First-principles data

K2Na2SSe [P4mm], neutral S vacancy, 48-atom cell | r2SCAN | calculated largest gap near E_F: 1.922 eV | calculated E_gap (HOMO-LUMO): 1.232 eV
monoclinic CuP2 [P2_1/c, No. 14] | r2SCAN | a-axis length: 5.765 Å | lattice parameter b: 4.789 Å | cell length c: 7.498 Å | density: 4.359 g/cm^3 | mean NN distance: 2.209 Å | angle β between the conventional lattice vectors a and c: 112.5 deg; vs lab value: a = 5.8, b = 4.806, c = 7.526 Å (X-ray diffraction, on the paper's own axes), density = 4.2 g/cm³ (CuP2 type, 298 K)